Calculated properties

Crystal	Space group	Functional	Result	lab value
CuFeO(AsO₄)	C2/c	DFT-r2SCAN	E_f -1.26 eV atom⁻¹	-
Th₂MgH₆	I4/mmm	r²SCAN+rVV10	ρ_calc 7.63 g/cm^3; energy above the convex hull of competing phases 61 meV/atom; E_coh 3.64 eV atom⁻¹; density of states at the Fermi level 0.24 per eV per atom	-
ScCu₄Be	P6̄m2	DFT-r2SCAN	shear elastic modulus 47 GPa; E-modulus 126 GPa	-
LuAgIn	P6̄2m	DFT-r2SCAN	energy above the convex hull of competing phases -36 meV/atom	-
lithium nickel oxide (LiNiO₂)	P2₁/c	r²SCAN+U	E_f -1.50 eV atom⁻¹	LiNiO2 (R-3m): formation enthalpy = -593.2 kJ/mol (powder, 298 K, high-temperature oxide melt drop solution calorimetry)
InHf2SbO8	P2	r²SCANh	volume 12.1 Å³/atom	-
Mn₃O₈	P3̄	r²SCAN+U	volume 13.2 Å³/atom	-
hcp Ni	P63/mmc	DFT-PBE	ρ_calc 8.93 g/cm^3; E_coh 4.73 eV atom⁻¹; density of states at the Fermi level 2.24 per eV per atom	Ni (fcc, Fm-3m): cohesive energy = 429.7 kJ/mol (heat of sublimation); Ni (α): density = 8.9 g/cm³ (293 K)
NaCaCuFeO4	Pmmm	r²SCAN+U	ρ_calc 4.44 g/cm^3	-
K₄(SO₄)Te	R3m	DFT-HSE06	calculated band gap 3.24 eV	-
Li₂ZnSiS₄	Pc	PET-MAD, harmonic (on a structure that the potential relaxed and DFT didn't)	lowest Γ-point optical phonon frequency from a machine-learned potential (negative if imaginary) 74 1/cm; highest Γ-point phonon frequency without LO-TO splitting (machine-learning potential) 526 1/cm; lowest phonon frequency at cell-doubling wavevectors from a machine-learning potential (negative if imaginary) 60 1/cm; largest imaginary phonon frequency from a machine-learning potential (given as negative, 0 if none) 0 1/cm; maximum phonon frequency (machine-learning potential) 548 1/cm; MLIP-predicted mean phonon wavenumber 274 1/cm	-
MnBi₄	Cmmm	DFT-r2SCAN	calculated band gap 0.00 eV	-
CsFeCrO₄	I4̄	DFT-PBE	maximum on-site magnetic moment 3.10 μ_B; saturation magnetization 0.25 T; unsigned degree of spin polarisation at E_F 100 %; energy gain of the FM state over the most stable alternative spin configuration 62 meV per magnetic atom	-
Ni4SiAs	Pmn21	DFT-r2SCAN	volume 11.7 Å³/atom	-
Ag₂SrSiS₄	I4̄2m	DFT-HSE06	calculated band gap 1.75 eV	band gap = 2.08 eV (tetragonal Ag2BaGeS4 type, powder, diffuse reflectance)
TiMnAl	Imma	DFT-r2SCAN	E_f -0.32 eV atom⁻¹	-
BaCoS₂	Pmmn	DFT-r2SCAN	maximum on-site magnetic moment 2.14 μ_B; saturation magnetization 0.00 T; energy gain of the FM state over the most stable alternative spin configuration -107 meV per magnetic atom	BaCoS2 (P4/nmm): ordered moment = 3 μB (for Co, roughly, by neutron diffraction, on a powder)
MgF2	I4/m	DFT-r2SCAN	calculated band gap 8.13 eV	MgF2 (P42/mnm): optical gap = 11.8 eV (single crystal)
HgCdS₂	I4̄2d	r²SCAN+rVV10	magnetization M 0.00 μB/atom	-
CsRb₂InF₆	C2/c	DFT-r2SCAN	E_f -2.96 eV atom⁻¹	-
RbTlAu₂Br₆	P2₁/m	r²SCAN+rVV10	shear elastic modulus 6 GPa; E-modulus 17 GPa	-
Ni2AlSi	P21	DFT-PBE	ρ_calc 6.05 g/cm^3; energy above the convex hull of competing phases 4 meV/atom; E_coh 4.95 eV atom⁻¹; density of states at the Fermi level 0.39 per eV per atom	-
Li₇ONTe	Imma	DFT-r2SCAN	E_f -1.08 eV atom⁻¹	-
Tl₂HSBr	P2₁/m	r²SCAN+rVV10	volume 25.9 Å³/atom	-